[DFT-HSE06] orthorhombic B1 Li1 O2 (No. 33): theoretical least direct gap = 10.40 eV [observed: B1 Li1 O2 (P21/c): optical gap = 7.56 eV (vacuum-UV transmission cutoff)]